We ran PET-OMat-S (machine-learned potential) on tetragonal NiCuSn4 (P4/mmm, #123) and found that its volume is 21.9 Å³ per atom.

When trigonal GaAlSb2 (P3m1, #156) is calculated with HSE, the volume is 29.2 Å³ per atom.

We ran r²SCAN on tetragonal BaRu2SiP (I4mm, #107) and found that its volume is 20.2 Å³ per atom.

We ran PET-MAD-S 1.6 (machine-learned potential) on tetragonal CuAlI4 (I-4, #82) and found that its volume is 37.0 Å³ per atom.

When hexagonal Sc3Rh2In3 (P-62m, #189) is calculated with GGA-PBEsol, the volume is 19.2 Å³ per atom.

When rhombohedral Ge6SiC (R3m, #160) (-1% [0001] uniaxial strain) is calculated with HSE, the volume is 19.6 Å³ per atom.

We ran r²SCAN on rhombohedral MgPbSSe (R3m, #160) and found that its volume is 23.4 Å³ per atom.

When L12 Pd3Sn (Pm-3m) (-0.75% biaxial strain in the (111) plane) is calculated with HSE, the volume is 15.9 Å³ per atom. As measured, unstrained Pd3Sn (Pm-3m) has a volume of 15.61 Å³/atom (diffraction).